Calculated properties

## Ru2CoIrSi8 (No. 160)
SevenNet-l3i5 (machine-learned potential) results
C11: 152.3 GPa
C12: 132.8 GPa
C13: 158.6 GPa
C33: 295.8 GPa
C44: 56.70 GPa

## ScBi3O6 (P-3m1)
MACE-MPA-0 (machine-learned potential) results
C11: 148.7 GPa
C12: 104.1 GPa
C13: 59.58 GPa
C33: 121.4 GPa
C44: -16.60 GPa

## TaGe (No. 216)
PET-OMat-S (machine-learned potential) results
remark: doubtful: the cell is unstable against strain in DFT
C11: 89.62 GPa
C12: 88.95 GPa
C44: -15.79 GPa

## ZnSn3O4 (No. 99)
MACE-MPA-0+D3(BJ) (machine-learned potential) results
C11: 89.78 GPa
C12: 69.37 GPa
C13: 19.79 GPa
C33: 25.20 GPa
C44: -14.03 GPa

## ordered Cu2Sn0.5Si0.5O4 (No. 216)
SevenNet-l3i5 (machine-learned potential) results
C11: -21.51 GPa
C12: 243.4 GPa
C44: 40.40 GPa

## SbGaN2 (No. 115)
DFT-LDA results
remark: doubtful: the cell is unstable against strain in DFT
C11: 178.8 GPa
C12: 72.37 GPa
C13: 125.0 GPa
C33: 218.4 GPa
C44: -244.2 GPa

## TaAlN (No. 129)
PET-OMAD-S (machine-learned potential) results
C11: 395.7 GPa
C12: 150.6 GPa
C13: 71.19 GPa
C33: 201.8 GPa
C44: -16.02 GPa

## ZnSnO2 (No. 99)
PBE+D3(BJ) results
remark: doubtful: the cell is unstable against strain in DFT
C11: 90.80 GPa
C12: 84.12 GPa
C13: 9.74 GPa
C33: 20.45 GPa
C44: -5.16 GPa

## titanium (No. 229)
r²SCAN results
remark: doubtful: the cell is unstable against strain in DFT
C11: 88.55 GPa
C12: 124.5 GPa
C44: 44.46 GPa

## α-elemental tin (No. 227)
CHGNet 0.3.0 (machine-learned potential) results
C11: 38.13 GPa
C12: 44.75 GPa
C44: -9.76 GPa
observed: C11 = 69 GPa (gray tin, 300 K), C12 = 29.3 GPa (semiconducting form), C44 = 36.2 GPa (inelastic neutron scattering)

## Ti2YScO6 (No. 156)
SevenNet-l3i5 (machine-learned potential) results
C11: 202.1 GPa
C12: 184.9 GPa
C13: 98.47 GPa
C33: 181.1 GPa
C44: 61.55 GPa

## MgRuSb2 (No. 160)
PET-OMat-S (machine-learned potential) results
remark: doubtful: it relaxed to a cell whose proportions differ from the given one's by over 8%
C11: 43.69 GPa
C12: 49.41 GPa
C13: 39.21 GPa
C33: 80.75 GPa
C44: 15.10 GPa

## AuSn3 (No. 139)
MACE-MPA-0 (machine-learned potential) results
C11: 45.00 GPa
C12: 82.79 GPa
C13: 59.24 GPa
C33: 63.67 GPa
C44: -0.30 GPa

## strontium yttrium niobate (No. 123)
SevenNet-l3i5 (machine-learned potential) results
C11: 283.1 GPa
C12: 69.21 GPa
C13: 52.16 GPa
C33: 279.1 GPa
C44: -102.7 GPa

## BaSnO2 (No. 99), on the lattice of PbSnO2
rev-vdW-DF2 results
C11: 91.97 GPa
C12: 116.1 GPa
C13: 45.55 GPa
C33: 38.91 GPa
C44: 37.02 GPa

## ScBN2 (No. 156), on the lattice of AlBN2
GGA-PBE results
C11: 326.1 GPa
C12: 252.9 GPa
C13: 330.7 GPa
C33: 656.5 GPa
C44: -295.3 GPa